Simulation summary

Experiment gives GeI2 (P-3m1) a band gap of 2.59 eV (optical measurement).
Task: estimate the HSE06 result for CdI2-type GeI2 in P-3m1.
Answer: computed min. direct gap 2.61 eV

Task: estimate the HSE06+D3 result for Ti3O3N2 in Cmcm.
Answer: computed min. direct gap 2.91 eV, ρ$_{calc}$ 4.13 g/cm^3 and formation energy ΔE$_{cp}$ relative to the most competing phases 56 meV/atom

Q: What does HSE06 give for cubic TlPr$_3$O$_6$ in Ia-3 (remark: 4f levels left out)?
A: The computed min. direct gap is 2.36 eV and the computed band-gap energy (incl. SOC) is 2.32 eV.

Task: estimate the r2SCANh result for NaTaS5 in P21/c.
Answer: computed min. direct gap 2.29 eV, computed band-gap energy (incl. SOC) 2.24 eV, ρ$_{calc}$ 3.95 g/cm^3 and formation energy ΔE$_{cp}$ relative to the most competing phases 5 meV/atom

Q: What does HSE06 give for monoclinic NaP$_2$ in C2/m?
A: The computed min. direct gap is 1.98 eV.

Task: estimate the HSE06 result for β-mercuric peroxide.
Answer: computed min. direct gap 2.60 eV, ρ$_{calc}$ 8.09 g/cm^3 and formation energy ΔE$_{cp}$ relative to the most competing phases 312 meV/atom

Q: What does HSE06 give for tetragonal MgCdSe$_2$ in P-4m2?
A: The computed min. direct gap is 2.46 eV.

Task: estimate the HSE06 result for dolomite-type barium titanium borate.
Answer: computed min. direct gap 4.24 eV and computed band-gap energy (incl. SOC) 4.24 eV

Task: estimate the HSE06 result for orthorhombic LaYTe$_3$ in Cmcm.
Answer: computed min. direct gap 1.08 eV

Q: What does HSE06 give for rhombohedral CaHgO$_2$ in R-3m?
A: The computed min. direct gap is 4.25 eV.

Task: estimate the HSE06 result for monoclinic BiMoO$_4$ in P2$_1$/c.
Answer: computed min. direct gap 1.47 eV

Task: estimate the HSE06 result for monoclinic SnW$_2$O$_8$ in P2/c.
Answer: computed min. direct gap 4.43 eV, ρ$_{calc}$ 7.53 g/cm^3 and formation energy ΔE$_{cp}$ relative to the most competing phases 81 meV/atom

Q: What does HSE06 give for orthorhombic CaLaAlO$_4$ in Cmcm?
A: The computed min. direct gap is 4.76 eV.

Task: estimate the HSE06 result for tetragonal NaAcS$_2$ in I4$_1$/amd.
Answer: computed min. direct gap 3.72 eV

Q: What does HSE06 give for tetragonal AgHg$_2$AlS$_4$ in I-42m?
A: The computed min. direct gap is 1.61 eV.

Q: What does HSE06 give for rhombohedral CdInAsS in R3m?
A: The computed min. direct gap is 0.92 eV.

Q: What does r2SCANh give for Ag2HgSiSe4 in Pmn21?
A: The computed min. direct gap is 1.00 eV, the computed band-gap energy (incl. SOC) is 0.99 eV, the ρ$_{calc}$ is 6.14 g/cm^3 and the formation energy ΔE$_{cp}$ relative to the most competing phases is 1 meV/atom.

Task: estimate the HSE06 result for rhombohedral Mg$_2$In$_3$CrS$_8$ in R-3m.
Answer: computed min. direct gap 2.60 eV

Task: estimate the HSE06 result for hexagonal Mg$_2$Ge$_3$O$_8$ in P6$_3$mc.
Answer: computed min. direct gap 4.89 eV, computed band-gap energy (incl. SOC) 4.84 eV, ρ$_{calc}$ 4.92 g/cm^3 and formation energy ΔE$_{cp}$ relative to the most competing phases 49 meV/atom

Task: estimate the HSE06 result for Y2CS in R-3m.
Answer: computed min. direct gap 0.74 eV

Experiment gives MgBr2 (P-3m1) a band gap of 8.2 eV and a density of 3720 kg/m³ (298 K).
Task: estimate the HSE06+D3 result for orthorhombic magnesium dibromide (MgBr$_2$) in Ibam.
Answer: computed min. direct gap 5.35 eV, ρ$_{calc}$ 3.34 g/cm^3 and formation energy ΔE$_{cp}$ relative to the most competing phases 142 meV/atom

Measurements on Zn2MoO4(TeO3) (P21) find a density of 4.978 g/cm³ (monoclinic, from X-ray cell).
Task: estimate the HSE06 result for monoclinic Zn$_2$MoO$_4$(TeO$_3$) in P2$_1$.
Answer: computed min. direct gap 4.88 eV, ρ$_{calc}$ 4.82 g/cm^3 and formation energy ΔE$_{cp}$ relative to the most competing phases -11 meV/atom

In experiments on BaMoO4 (I41/a), the optical gap is 4.47 eV (scheelite, powder, ball-milled 30 min at 850 rpm, crystallite size 27 nm, UV-Vis absorption) and the optical gap is 4.5 eV (scheelite, powder, ball-milled 5 h at 500 rpm, crystallite size 24 nm, UV-Vis absorption).
Q: What does HSE06 give for scheelite-type barium molybdate(VI)?
A: The computed min. direct gap is 5.59 eV and the computed band-gap energy (incl. SOC) is 5.58 eV.

As measured, SrBi2Nb2O9 (Cmc21) has a band gap of 3.43 eV (powder, UV-visible absorption edge) and a density of 7.275 g/cm³ (from XRD lattice parameters).
Task: estimate the HSE06 result for Aurivillius-phase strontium bismuth niobium oxide in Cmc2$_1$.
Answer: computed min. direct gap 3.77 eV, ρ$_{calc}$ 7.09 g/cm^3 and formation energy ΔE$_{cp}$ relative to the most competing phases -12 meV/atom